According to r²SCAN, SrIrGe3 (strontium iridium germanide) (#107) has a lowest Γ-point phonon frequency excluding acoustic modes (imaginary reported as negative) of 99.44 cm^-1.

At the HSE level, HfIrAgSn intermetallic (#119) shows a theoretical bandgap energy of 0.43 eV.

At the AM05 level, Pb6CdSe7 (I4/mmm) (-0.5% biaxial strain in the (110) plane) shows a theoretical bandgap energy of 0.57 eV.

According to HISS, AgAuAl2Se4 (silver gold aluminum selenide) (#82) has a theoretical direct gap Eg,dir of 2.192 eV and a harmonic average of the effective mass of holes over crystal directions of 0.517 m_0.

At the r2SCAN+rVV10 level, RbCs2K2F5 (rubidium cesium potassium fluoride) (#12) shows an energy of mixing ΔE_mix (reference states: RbK4F5 and RbCs4F5, both in space group C2/m) of 16.27 meV per atom.

At the HSE level, Pt3Al (Fm-3m) (on the lattice of Cu3Al) shows a theoretical bandgap energy of 0.00 eV.

At the LDA level, As2SSe2 (R-3m) (remark: without LO-TO splitting) shows a highest Γ-point phonon frequency of 264 cm^-1.

At the r²SCAN level, BiTeF (#186) (biaxial ε∥ = -1%, (0001) plane) shows an a of 4.132 Å, a lattice parameter c of 11.24 Å, a mass per unit volume of 7.105 g/cm^3, an avg. NN distance rNN of 2.689 Å, a d_min(Bi–first shell) of 2.536 Å and a longest Bi–neighbour distance in the first coordination sphere of 2.536 Å.

At the GGA-PBEsol level, In4GaN5 (Imm2) shows an incompressibility of 143 GPa.

According to r²SCAN, CsNa2InCl6 (cesium sodium indium chloride) (#146) has a cell volume per atom of 28.7 Å³/atom.

At the GGA-PBEsol level, K4SSe (#166) shows an incompressibility of 19 GPa.

Measurements on unstrained LaGaO3 (R-3c) find a volume of 11.91 Å³/atom (diffraction). According to GGA-PBEsol, rhombohedral LaGaO3 (+2.4% uniaxial deformation along [1-100]) has a cell volume per atom of 11.8 Å³/atom.

At the r²SCAN level, Ge5SiN8 (F-43m) (+1.5% biaxial strain in the (111) plane) shows a cell volume per atom of 9.9 Å³/atom.

At the PET-OMat-S (machine-learned potential) level, Ga2AlNSb2 (Imm2) shows an incompressibility of 67 GPa.

According to r²SCAN, Ca6PtAg intermetallic (#38) (+0.75% uniaxial deformation along [010]) has a lowest Γ-point phonon frequency excluding acoustic modes (imaginary reported as negative) of 56.58 cm^-1.

At the GGA-PBEsol level, Ca2CdAl7 (P4mm) shows a lowest Γ-point phonon frequency excluding acoustic modes (imaginary reported as negative) of 56.25 cm^-1, a basal-plane resistivity due to electron-phonon scattering at 300 K of 15.89 μΩ cm, a phonon-limited resistivity along the c axis at 300 K of 96.08 μΩ cm, a total EPC strength λ of 0.346 and an electronic mean free path at T = 300 K of 10.32 nm.

At the GGA-PBEsol level, PdNi2InSb (palladium nickel indium antimonide) (#156) (under 2.5 GPa) shows a cell volume per atom of 15.8 Å³/atom.

According to r²SCAN, Mg2ZnAs2 (magnesium zinc arsenide) (#156) has a cell volume per atom of 20.0 Å³/atom.

At the LDA level, BeMgZn2S4 (beryllium magnesium zinc sulfide) (#111) (biaxial ε∥ = -1.5%, (100) plane) shows a theoretical bandgap energy of 2.72 eV.

According to r²SCAN, BaCrO3 (barium chromium oxide) (#221) (using the BaMoO3 cell parameters) has a total magnetic moment per atom of 0.40 μB/atom.

According to LDA, K2InBiI4Br2 (P1) has a formation energy per atom of -1.25 eV/atom.

At the GGA-PBEsol level, Zr7Au intermetallic (#123) (using the Nb7Au cell parameters) shows a basal-plane resistivity due to electron-phonon scattering at 300 K of 38.54 μΩ cm, a phonon-limited resistivity along the c axis at 300 K of 33.45 μΩ cm, a total EPC strength λ of 0.901 and an electronic mean free path at T = 300 K of 2.545 nm.

At the GFN1-xTB (tight binding) level, In5P3As2 (#5) shows a G_VRH of 19.48 GPa, a VRH Young's modulus of 52.84 GPa, a νH of 0.356, a theoretical Vickers hardness (Hv, empirical model) of 2.942 GPa, a longitudinal wave velocity of the polycrystalline aggregate of 4.177 km s⁻¹ and a polycrystalline shear wave velocity of 1.973 km s⁻¹.

When unstrained SrIn2O4 (orthorhombic, Pnma) is measured, the band gap is 3.67 eV (powder, diffuse reflectance). At the HSE level, CaFe2O4-type SrIn2O4 (biaxial ε∥ = -1.6%, (001) plane) shows a theoretical bandgap energy of 3.64 eV.